| Formula | Space group | System | Theory | Remark | Result | measured |
|---|---|---|---|---|---|---|
| ThSiSe | I4/mmm | - | HSE12s | - | electronic DOS in a window of about ±0.2 eV centered on the Fermi energy 0.083 states/eV per atom | - |
| LaIn2BiTe4 | P2/m | biaxially strained by +3.6% in the (001) plane | HISS | doubtful: so small a gap may close between the k-points | computed energy gap 0.0 eV | - |
| MgSiPAs | I212121 | - | LDA+SOC | - | computed E_g^dir 1.126 eV | - |
| CuAu-I GaAlAs2 | - | - | DFT-LDA | - | atomic volume 22 Å^3/atom | - |
| A15 V3Au | Pm-3n | biaxially strained by -1.2% in the (001) plane | MACE-MPA-0 (machine-learned potential) | - | atomic volume 14 Å^3/atom | unstrained V3Au (Pm-3m): volume 15.57 Å³/atom (diffraction) |
| Cu2TeCl6 | R-3 | - | HSE06+D3 | - | computed E_g^dir 2.967 eV | - |
| Ag4CuNCl2 | Immm | - | AM05 | - | electronic DOS in a window of about ±0.2 eV centered on the Fermi energy 0.129 states/eV per atom | - |
| Ba2MgTeO6 | Fm-3m | - | GGA-PBEsol | - | bulk elastic modulus 125 GPa | - |
| ScInAl2N4 | R-3m | - | PET-OMat-S+D3(BJ) (machine-learned potential) | - | formation enthalpy -1.1 eV atom⁻¹ | - |
| NbNiAl2 | Pmmn | - | r²SCAN+rVV10 | - | electronic DOS in a window of about ±0.2 eV centered on the Fermi energy 0.542 states/eV per atom | - |
| RhPdCuAl | F-43m | 12 GPa | GGA-PBEsol | - | computed energy gap 0.0 eV | - |
| Mg5STe4 | I-4 | - | DFT-LDA | - | atomic volume 31 Å^3/atom | - |